Computed values

Formula & Symmetry & System & Functional & Remark & Maximum zone-center phonon frequency (no LO-TO splitting) [1/cm] & experiment \\
\hline
Li3Zn & Fm-3m & - & PBEsol & without LO-TO splitting & 377 & - \\
KCuH$_3$ & No. 140 & - & r2SCAN & without LO-TO splitting & 1585 & - \\
cubic lanthanum aluminium oxide & No. 221 & - & PET-MAD-S 1.6 (machine-learned potential) & without LO-TO splitting & 653 & - \\
ScInN$_2$ & No. 156 & +1.5% equibiaxial strain in (0001), other strain components zero & PBEsol & without LO-TO splitting & 540 & - \\
LiCrRu2 & Fm-3m & +0.5% biaxial strain in the (001) plane & PBE & without LO-TO splitting & 499 & - \\
HfSiGe2 & P-4m2 & - & PBEsol & without LO-TO splitting & 328 & - \\
manganous sulfide (MnS) & No. 225 & - & PBEsol & not the ground state; without LO-TO splitting & 260 & MnS (rock salt, Fm-3m): highest zone-centre phonon 185 cm⁻¹ (infrared reflectance) \\
NbMo & No. 221 & - & PBEsol & without LO-TO splitting & 258 & - \\
Au$_5$Sb & No. 155 & - & MACE-MPA-0 (machine-learned potential) & without LO-TO splitting & 110 & - \\
AlB$_2$N$_3$ & No. 42 & under 1 GPa pressure & rVV10 & without LO-TO splitting & 1178 & - \\
rocksalt tin antimonide & No. 225 & under uniaxial strain of +1% in the [001] direction, other dimensions fixed & PBEsol & without LO-TO splitting & 90 & - \\
Zr$_3$S$_2$Se$_4$ & No. 12 & with the lattice vectors of Sn$_3$S$_2$Se$_4$ & PBE+D3(BJ) & without LO-TO splitting & 289 & - \\
Hg$_2$Zn$_4$Se$_3$Te$_3$ & No. 156 & - & r2SCAN & without LO-TO splitting & 229 & - \\
Cu2TeSe & P-6m2 & -1% biaxial strain in the (0001) plane & MACE-MPA-0 (machine-learned potential) & doubtful: it relaxed to a cell whose proportions differ from the given one's by over 8%; without LO-TO splitting & 138 & - \\
gallium monophosphide (GaP) & - & biaxial ε$_∥$ = -1%, (110) plane & PW91 & without LO-TO splitting & 362 & unstrained GaP (F-43m): highest zone-centre phonon 364.2 cm⁻¹ (far-infrared ellipsometry) \\
anatase titanium(IV) oxide & No. 141 & - & PBE & without LO-TO splitting & 602 & highest zone-centre phonon 639 cm⁻¹ (anatase, powder, Raman) \\
lithium tetrathiophosphate (Li$_3$PS$_4$) & No. 121 & under uniaxial strain of -1% in the [110] direction & PET-OMat-S (machine-learned potential) & without LO-TO splitting & 520 & - \\
RhNiAl$_2$ & No. 123 & -3.6% equibiaxial strain in (001), other strain components zero & PBEsol & without LO-TO splitting & 437 & - \\
YAlO3 & I4/mcm & - & PBE & without LO-TO splitting & 768 & - \\
Co$_3$Au$_3$Sn$_2$ & No. 187 & - & PET-OMat-S (machine-learned potential) & without LO-TO splitting & 215 & - \\
titanium(III) nitride (TiN) & - & under uniaxial strain of +1.5% in the [001] direction & MEAM (force field) & without LO-TO splitting & 488 & - \\
Al2PSb & P-4m2 & - & PBEsol & without LO-TO splitting & 384 & - \\
Cd$_3$Zn$_2$S$_3$Se$_2$ & No. 8 & - & Stillinger-Weber (force field) & without LO-TO splitting & 440 & - \\
ZrSSe & P3m1 & - & PBE+D3(BJ) & without LO-TO splitting & 309 & - \\
Zr$_2$CN & No. 123 & under uniaxial strain of +0.75% in the [100] direction & PBEsol & without LO-TO splitting & 520 & - \\
InGaSe$_2$ & - & isolated sheet, in-plane ε$_{xx}$ = ε$_{yy}$ = -0.75% & PET-MAD-S 1.6+D3(BJ) (machine-learned potential) & without LO-TO splitting & 274 & - \\
LaNbO4 & P-4m2 & on the lattice of YNbO4 & PBE & without LO-TO splitting & 700 & LaNbO4 (C2/c): highest zone-centre phonon 803 cm⁻¹ (at room temperature, by Raman spectroscopy, on a polycrystal) \\
CeB6 & Pm-3m & - & PBE & without LO-TO splitting & 1298 & highest zone-centre phonon 1271 cm⁻¹ (single crystal, 300 K, Raman scattering) \\
BiSb3S6 & R3m & - & LDA & without LO-TO splitting & 284 & - \\
LiBiSe$_3$ & No. 167 & - & SevenNet-l3i5 (machine-learned potential) & doubtful: it relaxed to a cell whose proportions differ from the given one's by over 8%; without LO-TO splitting & 335 & - \\
cubic strontium zirconium trioxide & - & - & PBEsol & without LO-TO splitting & 570 & - \\
Rb2TeCl3I3 & R3m & - & PET-OMat-S (machine-learned potential) & without LO-TO splitting & 229 & - \\